DFT results

| compound | space group | experiment | method | remark | result |
|---|---|---|---|---|---|
| WTe2 (tungsten telluride) | #160 | WTe2 (Pmn21): band gap 0.07 eV (nanostructure, 1 layer, micro-focus laser ARPES at 30-40 K) | HSE06@PBE | - | theoretical VBM–CBM gap 1.24 eV |
| manganese copper oxide (Mn3CuO4) | #166 | - | PBE | doubtful: it includes the strain energy of another functional's geometry | formation energy from the elements -1.11 eV per atom |